Compound  Symmetry  Method  Mean atomic volume [Å3/atom]  expt.
Al4Ge9SiO26  P-1  r2SCAN+rVV10  8.9  -
MgSiAs₂  Pna2₁, #33  LAK  24.1  -
VNaO₃  P4mm, #99  r2SCAN+rVV10  11.3  VNaO3 (Cc): volume 13.74 Å³/atom (diffraction)
Fe4CoSb2Te2  Cm  r2SCAN meta-GGA  19.6  -
ordered RuTe₀.₅S₁.₅  P2₁, #4  r2SCAN+rVV10  16.7  -
MgRb₂O₂  I4̄2d, #122  HSE06 hybrid DFT  18.4  -
SnMg₂S₄  Pnma, #62  r2SCAN meta-GGA  21.9  -
Re₃MoTe₂Se₄S₂  P1, #1  r2SCAN meta-GGA  22.8  -
SbI3Br2Cl6  P-1  rev-vdW-DF2  32.9  -
RbHoO2  R-3m  r2SCAN meta-GGA  16.8  volume 16.76 Å³/atom (diffraction)
W₁₇Ta₅GeSb  I4/mmm, #139  r2SCAN meta-GGA  16.9  -
PbO₂  P2/m, #10  r2SCAN meta-GGA  15.7  PbO2 (P42/mnm): volume 13.88 Å³/atom (diffraction)
ZrY₂O₄F₂  P3̄m1, #164  r2SCAN+rVV10  12.3  -
YBi3O6  R3  r2SCAN meta-GGA  17.1  -
BiCs₃O₃  P2₁3, #198  HSE06 hybrid DFT  29.1  -
AgPtW  I4mm, #107  r2SCAN meta-GGA  16.0  -